Simulation summary

hybrid DFT (HSE06) predicts that an ordinary Si-Si bond close to the interface of SiO2 with Si0.75Ge0.25(001) coherently strained to Si (1.6 Å from interface 1 on the Si0.75Ge0.25 side, at a site with 1 O and 3 Si nearest neighbours) (remark: one site in one model; one charge is only metastable; this method missed its lab check) has a transition level above valence band of Si0.75Ge0.25 (+2/+1) of -0.30 eV, a transition level below conduction band of Si0.75Ge0.25 (+2/+1) of 1.21 eV, a transition level above valence band of amorphous SiO2 (+2/+1) of 3.44 eV, a transition level below conduction band of amorphous SiO2 (+2/+1) of 4.03 eV, a transition level above valence band of Si0.75Ge0.25 (+2/0) of -0.71 eV and a transition level below conduction band of Si0.75Ge0.25 (+2/0) of 1.62 eV.
rev-vdW-DF2 gives Hacac adsorbed on Rh(111) (Hacac: acetylacetone (enol)) (remark: this method missed its lab check on binding energies) a harmonic free energy of adsorption at 10 Pa (200 °C) of -0.08 eV, a harmonic free energy of adsorption at 10 Pa (300 °C) of 0.23 eV and a harmonic free energy of adsorption at 10 Pa (400 °C) of 0.54 eV.
PBE0-D3(BJ) gives the gas-phase reaction Si(NHEt)(NMe2)3 → Si(NMe2)3 + NHEt (remark: not checked against measurements) a bond dissociation enthalpy at 298 K of 416.5 kJ/mol and a reaction entropy at 298 K and 1 bar of 213 J/(mol K).
rev-vdW-DF2 predicts that the band of the symmetric Si-H stretch of SiH2 bonded to C and Ge (one mode per cell) at the reacting site after the step SiH3CH3(g) → SiH2CH3* + H* (at neighbouring atoms of two dimers in one row (bare Si and bare Ge)) on clean Si(001)-(2×1) surface (2.4 nm² surface cell) (remark: the product may have lower forms) has a harmonic wavenumber of 2129 cm-1.
RPA+rSE@PBEsol//r²SCAN+rVV10 gives AlCl3 on beta-Si3N4 (10-10) having 4.5 NH2/nm² plus 4.5 NH/nm² (adsorbed as the whole molecule, 0.76 per square nanometre) (remark: not checked against measurements; counts from the monomer, though the vapour can be largely dimers) an adsorption energy (negative if bound) of -2.57 eV.
DFT (r2SCAN) gives IrSn4 in #142 a lattice constant a of 6.340 Å and a lattice constant c of 23.082 Å. In experiments on IrSn4 (I41/acd), a = 6.31, c = 22.77 Å (diffraction).
CCSD(T)//ωB97X-D3(BJ) gives the gas-phase dissociative electron attachment e⁻ + CF3CH2 → CF3CH⁻ + H (parent molecule: 2,2,2-trifluoroethyl radical) (remark: not checked against measurements) a thermochemical threshold energy at 0 K of 2.81 eV.
HSE06 ΔSCF on r²SCAN geometries gives a F_O-Cl_O pair in α-aluminum oxide in #167 (charge 0, atom: Al with 2 O at 1.80 to 1.86 Å, 1 F at 1.88 Å and 1 Cl at 2.23 Å, 1.3 Å from the defect) (remark: such values missed their lab check, which had only other elements) a core-level Al 2p binding-energy shift (relative to the perfect crystal) of -0.89 eV.